Computed values

1. BiFe2AlO6 in R3, +2.4% shear strain between [1-100] and [0001]: PBE net spin moment 0.00 μB per atom
2. trigonal Hf3TaFe8 in P3m1, No. 156: PBEsol net spin moment 0.96 μB per atom
3. tetragonal GdPt3Ge in P4/nmm, No. 129: PBE+U net spin moment 1.42 μB per atom
4. CsMnCl3 in R-3m, +3% uniaxial strain along [1-100]: r2SCAN (remark: not the ground state) net spin moment 1.00 μB per atom
5. Fe5Co3PtNi in Amm2: LDA (VWN) net spin moment 1.72 μB per atom
6. tetragonal Mn5CdTe in P4/mmm, No. 123: WC net spin moment 0.00 μB per atom
7. Cs3Fe2F7 in I4/mmm: r2SCAN net spin moment 0.00 μB per atom
8. monoclinic Hf2WTiO8 in Pm, No. 6, -2.4% biaxial strain in the (001) plane: PW91 net spin moment 0.04 μB per atom
9. tetragonal Mn3NiN (manganese nickel nitride) in P-4m2, No. 115, +2.4% biaxial strain in the (001) plane: PBEsol net spin moment 0.00 μB per atom
10. α-manganese(II) telluride in P63/mmc, No. 194, -1% biaxial strain in the (0001) plane: HSE06 net spin moment 0.00 μB per atom
11. LiFeHf2O6 in Pmm2, at 8 GPa: LDA net spin moment 0.49 μB per atom
12. L10 NiFe: revPBE net spin moment 1.68 μB per atom [experimental value: Fe0.5Ni0.5 (alloy, Fm-3m): saturation moment per atom 1.65 μB (magnetisation)]